Formula, Symmetry, System, Theory, Result, experiment
SiGe5N8, Pm, +1.2% biaxial strain in the (001) plane, GGA-PBEsol, avg. in-plane stress (+ = tension) 4.169 GPa, -
hexagonal Hf3C2, P6_3/mmc, -, r²SCAN, electronic DOS in a window of about ±0.2 eV centered on the Fermi energy 0.250 states/eV per atom, -
stishovite (silicon dioxide), P4_2/mnm, +1.2% [100]/[001] shear strain, GW (G₀W₀@PBE), theoretical band gap 8.52 eV, "unstrained SiO2 (P42/mnm): optical gap 8.75 eV (single crystal, 290 K, optical absorption threshold)"
rock-salt strontium selenide, Fm-3m, -, GGA-PBEsol, atomic volume 29.7 Å3/atom, volume 30.23 Å³/atom (diffraction)